DFT results

At the DFT (PBE) level, MnP-type platinum silicide shows a D(E) averaged from about 0.2 eV below to about 0.2 eV above EF of 0.225 states/eV per atom.
At the DFT (PBE) level, Pt2Sn3 in P63/mmc shows a D(E) averaged from about 0.2 eV below to about 0.2 eV above EF of 0.332 states/eV per atom.
At the DFT-LDA level, a sheet of Ge2MnTe4 in R3m (2 layers) shows a D(E) averaged from about 0.2 eV below to about 0.2 eV above EF of 0.458 states/eV per atom, a spin polarisation in the vicinity of the Fermi level of 19.48 % and a maximum local spin moment of 3.287 μB.
At the PBE+D3 level, the (111) surface of fluorite-type LuH2 in Fm-3m (5.8 Å film) shows a D(E) averaged from about 0.2 eV below to about 0.2 eV above EF of 0.229 states/eV per atom.
At the DFT (PBE) level, the (110) surface plane of vanadium niobium carbide VNbC₂ in P4/mmm, tetragonal (6.5 Å thick layer) shows a D(E) averaged from about 0.2 eV below to about 0.2 eV above EF of 0.645 states/eV per atom.
At the DFT (PBE) level, the (001) surface plane of cobalt platinum silicide CoPtSi₂ in P2₁, monoclinic (4.7 Å thick layer) shows a D(E) averaged from about 0.2 eV below to about 0.2 eV above EF of 0.543 states/eV per atom.
According to r2SCAN+D3(BJ), the (010) surface plane of intermetallic Ta₂NbWMo₂ in Cmm2, orthorhombic (6.9 Å thick layer) has a D(E) averaged from about 0.2 eV below to about 0.2 eV above EF of 0.914 states/eV per atom.
At the r2SCAN meta-GGA level, the (100) surface of VWN2 in Imm2 (8.5 Å film) shows a D(E) averaged from about 0.2 eV below to about 0.2 eV above EF of 0.382 states/eV per atom.
At the DFT (PBEsol) level, the (110) surface plane of B2 MgAu (9.3 Å thick layer) shows a D(E) averaged from about 0.2 eV below to about 0.2 eV above EF of 0.343 states/eV per atom.
According to PW91, the (100) surface plane of lanthanum iridium arsenide LaIr₂As₂ in P4/nmm, tetragonal (6.5 Å thick layer) (remark: doubtful) has a D(E) averaged from about 0.2 eV below to about 0.2 eV above EF of 0.576 states/eV per atom.
At the DFT (PBEsol) level, the (100) surface plane of ordered W₀.₅Mo₀.₅Si₂ in Cmmm, orthorhombic (9.1 Å thick layer) shows a D(E) averaged from about 0.2 eV below to about 0.2 eV above EF of 0.464 states/eV per atom.
At the DFT (PBE) level, R8 germanium shows a D(E) averaged from about 0.2 eV below to about 0.2 eV above EF of 0.140 states/eV per atom.
According to DFT (PBE), the (100) surface plane of titanium monoselenide (TiSe) in Pnma, orthorhombic (6.4 Å thick layer) has a D(E) averaged from about 0.2 eV below to about 0.2 eV above EF of 0.840 states/eV per atom.
At the DFT (PBE) level, a (010) film of platinum nickel germanide PtNiGe₂ (roughly 11 angstroms thick, using the ordered phase's crystallographic axes, outermost germanium atoms replaced by silicon) shows a D(E) averaged from about 0.2 eV below to about 0.2 eV above EF of 0.403 states/eV per atom.
According to DFT-LDA, the (112̄0) surface plane of NiAs-type vanadium phosphide (11.0 Å thick layer) has a D(E) averaged from about 0.2 eV below to about 0.2 eV above EF of 0.901 states/eV per atom.
At the r2SCAN meta-GGA level, the (100) surface plane of C6 Mo1 Si2 Ti3 in C2, monoclinic (14.5 Å thick layer) shows a D(E) averaged from about 0.2 eV below to about 0.2 eV above EF of 0.294 states/eV per atom.
According to DFT-LDA, the (110) surface plane of intermetallic TiWRu₂ in P4/mmm, tetragonal (12.5 Å thick layer) has a D(E) averaged from about 0.2 eV below to about 0.2 eV above EF of 0.846 states/eV per atom.
At the DFT (PBE) level, the (100) surface plane of lanthanum rhodium silicide LaRhSi₃ in I4mm, tetragonal (10.6 Å thick layer) shows a D(E) averaged from about 0.2 eV below to about 0.2 eV above EF of 0.354 states/eV per atom.
According to DFT (PBEsol), the (0001) surface plane of Ge1 Si1 Ta1 in P3₂12, trigonal (6.7 Å thick layer) has a D(E) averaged from about 0.2 eV below to about 0.2 eV above EF of 0.746 states/eV per atom.
At the r2SCAN+D3(BJ) level, intermetallic Na₂Au in I4/mcm, tetragonal (remark: doubtful) shows a D(E) averaged from about 0.2 eV below to about 0.2 eV above EF of 0.305 states/eV per atom.
At the DFT (PBEsol) level, the (001) surface plane of body-centered cubic potassium (7.8 Å thick layer) (remark: doubtful) shows a D(E) averaged from about 0.2 eV below to about 0.2 eV above EF of 0.900 states/eV per atom.
At the DFT (PBE) level, the (001) surface plane of ruthenium silicide Ru₂Si in Pnma, orthorhombic (11.1 Å thick layer) shows a D(E) averaged from about 0.2 eV below to about 0.2 eV above EF of 0.825 states/eV per atom.
According to DFT (PBEsol), the (110) surface plane of titanium tantalum silicide TiTaSi₄ in C2/m, monoclinic (6.8 Å thick layer) has a D(E) averaged from about 0.2 eV below to about 0.2 eV above EF of 0.654 states/eV per atom.
According to DFT (PBEsol), the (110) surface plane of intermetallic AuAlGa in F4̄3m, cubic (10.6 Å thick layer) has a D(E) averaged from about 0.2 eV below to about 0.2 eV above EF of 0.342 states/eV per atom.
At the DFT-LDA level, Cu2Sb-type MnAlGe in P4/nmm shows a D(E) averaged from about 0.2 eV below to about 0.2 eV above EF of 0.557 states/eV per atom, a spin polarisation in the vicinity of the Fermi level of -14.02 % and a maximum local spin moment of 2.132 μB. Experiment gives it an ordered moment of 1.4 μB (powder, for Mn, neutron diffraction).
According to DFT (PBE), the (100) surface plane of intermetallic Rh₂Co₄Ni in Imm2, orthorhombic (3.9 Å thick layer) has a D(E) averaged from about 0.2 eV below to about 0.2 eV above EF of 1.467 states/eV per atom, a spin polarisation in the vicinity of the Fermi level of -53.43 % and a maximum local spin moment of 1.986 μB.
According to DFT (PBE), the (001) surface plane of NaCl-type lanthanum arsenide (15.5 Å thick layer) (remark: doubtful) has a D(E) averaged from about 0.2 eV below to about 0.2 eV above EF of 0.064 states/eV per atom.
At the PBE+D3(BJ) level, a sheet of 2H-niobium disulfide (2L) shows a D(E) averaged from about 0.2 eV below to about 0.2 eV above EF of 0.852 states/eV per atom.
At the DFT (PBEsol) level, the manganese niobium carbide MnNbC₂ in P6₃/mmc, hexagonal shows a D(E) averaged from about 0.2 eV below to about 0.2 eV above EF of 0.416 states/eV per atom, a VRH shear modulus G of 170.7 GPa, an isotropic Young's modulus in the Voigt–Reuss–Hill (VRH) scheme of 436.0 GPa, an elastic tensor component C11 of 453.0 GPa, an elastic tensor component C12 of 230.2 GPa and an elastic tensor component C13 of 223.4 GPa.
At the DFT (PBEsol) level, the (001) surface of Ti in Fm-3m (10.3 Å film) shows a D(E) averaged from about 0.2 eV below to about 0.2 eV above EF of 1.936 states/eV per atom.
At the DFT (PBE) level, the (100) surface plane of ThCr2Si2-type LaPd₂As₂ (6.4 Å thick layer) (remark: doubtful) shows a D(E) averaged from about 0.2 eV below to about 0.2 eV above EF of 0.465 states/eV per atom.
According to DFT (PBEsol), Cr3 Ge1 N1 in P4̄2₁m, tetragonal (remark: doubtful: the average over energy may be far from the value at the Fermi level itself, and can even change the other way) has a D(E) averaged from about 0.2 eV below to about 0.2 eV above EF of 0.943 states/eV per atom.